Calculated properties

crystal & symmetry & system & lab value & functional & remark & result \\
\hline
triclinic BeLi$_2$SiTe$_4$ & P1 & - & - & HSE & doubtful: it includes the strain energy of another functional's geometry & relative energy E$_{rel}$ (reference: I$\bar{4}$ ordering) 114.3 meV atom⁻¹ \\
orthorhombic FePdRh$_6$ & Pmm2 & - & - & MACE-MPA-0 (machine-learned potential) & not the ground state & polycrystalline shear modulus in the Voigt-Reuss-Hill approximation 94.89 GPa; modulus of elasticity (Hill average) 249.4 GPa; Poisson's ratio (Hill) 0.314; longitudinal sound velocity v$_l$ (polycrystalline) 5.527 km s⁻¹; transverse elastic wave velocity in the polycrystal 2.878 km s⁻¹; θ$_D$ from the mean sound velocity 396.6 K \\
tetragonal GeLi$_2$Se$_4$Zn & I$\bar{4}$2m & - & GeLi2Se4Zn (Pc): band gap = 2.5 eV (powder, diffuse reflectance) & OFR2 & - & calculated minimum direct energy gap 1.450 eV \\
trigonal ordered Cd$_{0.5}$Zn$_{0.5}$SiO$_3$ & P3m1 & - & - & GGA-PBEsol & - & median of the energy distribution of optical transitions 6.990 eV \\
trigonal AgSbSn & P3m1 & biaxially strained by +1% in the (0001) plane, cell otherwise fixed & - & vdW-DF2 & - & density of states within about 0.2 eV of the Fermi energy 0.543 states/eV per atom; average electron speed at the Fermi level 6.713 10⁵ m/s; strain energy E$_s$ 1.170 meV atom⁻¹; average in-plane stress (tensile positive) 0.674 GPa \\
B-O$_5$Ta$_2$ & C2/c & biaxially strained by +1% in the (100) plane & unstrained O5Ta2 (Amm2): band gap = 4.0 eV (powder, diffuse reflectance) & GW (G₀W₀@HSE06) & - & calculated minimum direct energy gap 5.233 eV \\
hexagonal RbSe$_2$Yb & P6$_3$/mmc & - & - & GGA-PBEsol & - & electron effective mass m* 0.48 mₑ \\
Mn4PtPdNi2 & Cmmm & at 10 GPa & - & GGA-PBEsol & - & a-axis length 5.088 Å; b-axis length 10.05 Å; c lattice constant 3.564 Å; ρ 11.64 g/cm^3; mean distance to the closest neighbouring atom 2.401 Å \\
trigonal Al$_5$As$_4$InP$_2$ & P3m1 & biaxially strained by -1% in the (0001) plane & - & HSE & - & a-axis length 3.970 Å; c lattice constant 19.80 Å; ρ 3.756 g/cm^3; mean distance to the closest neighbouring atom 2.422 Å; shortest Al nearest-neighbour distance 2.371 Å; longest Al–neighbour distance in the first coordination sphere 2.455 Å \\
Cr4SnS8 & F-43m & spins up-up-down-down & - & WC & - & maximum site-projected spin moment 2.467 μ_B; energy relative to the ferromagnetically initialized state 12.42 meV per Cr atom \\
TaO2 & I41/a & - & - & r²SCAN+D3(BJ) & - & hole effective mass (harmonic mean over directions) 2.560 mₑ \\
cubic AuPd & Fd$\bar{3}$m & - & - & r²SCAN & - & volume 16 Å3/atom \\